According to rVV10, ZrSnTe<sub>4</sub> in P-3m1 has an enthalpy of formation of -0.44 eV per atom.
According to SevenNet-l3i5 (machine-learned potential), In<sub>3</sub>AlGaN<sub>2</sub>P<sub>3</sub> in Cm has an enthalpy of formation of -0.21 eV per atom.
At the DFT-PBE level, Ge<sub>2</sub>Sc<sub>2</sub>Te<sub>5</sub> in Cm shows an enthalpy of formation of -0.68 eV per atom.
According to MACE-MPA-0 (machine-learned potential), Ge<sub>3</sub>Ga<sub>2</sub>Te<sub>6</sub> in R3m (remark: doubtful: it includes the strain energy of another functional's geometry) has an enthalpy of formation of -0.17 eV per atom.
According to DFT-PBE, NaLaHf<sub>2</sub>O<sub>6</sub> in P4/mmm has an enthalpy of formation of -3.27 eV per atom.
According to PET-OMat-S (machine-learned potential), Zr<sub>2</sub>Ti<sub>2</sub>CoPt in C2/m has an enthalpy of formation of -0.55 eV per atom.
At the DFT-PBEsol level, Nb<sub>2</sub>VCN<sub>2</sub> in P-3m1 (remark: doubtful: it includes the strain energy of another functional's geometry) shows an enthalpy of formation of -0.96 eV per atom.
When MgS (Fm-3m) is measured, the formation enthalpy is -345 kJ/mol (298 K, thermochemical tables). At the DFT-PBE level, MgS in P6<sub>3</sub>mc shows an enthalpy of formation of -1.43 eV per atom.
According to DFT-PBE, Pb<sub>2</sub>TaSnO<sub>6</sub> in P4/mmm has an enthalpy of formation of -1.71 eV per atom.
At the MS2 level, Na<sub>2</sub>TlIn in F-43m (remark: doubtful: it includes the strain energy of another functional's geometry) shows an enthalpy of formation of -0.14 eV per atom.
At the DFT (r2SCAN) level, LiHV2O6 in R3 (remark: doubtful: it includes the strain energy of another functional's geometry) shows an enthalpy of formation of -2.12 eV per atom.
At the DFT-PBEsol level, PtNi<sub>3</sub>SiGe<sub>3</sub> in Pm shows an enthalpy of formation of -0.45 eV per atom.
According to SevenNet-l3i5 (machine-learned potential), AlTaCo<sub>6</sub> in P4/mmm has an enthalpy of formation of -0.29 eV per atom.
According to DFT-PBEsol, Cr2PAs in P-6m2 (remark: doubtful: it includes the strain energy of another functional's geometry) has an enthalpy of formation of -0.27 eV per atom.
At the PET-OMat-S (machine-learned potential) level, Au<sub>2</sub>Ta<sub>2</sub>P<sub>3</sub>Cl<sub>3</sub> in Amm2 shows an enthalpy of formation of -0.46 eV per atom.
At the PBE+U level, Cs2KCoF5 in P4/mbm shows an enthalpy of formation of -2.65 eV per atom.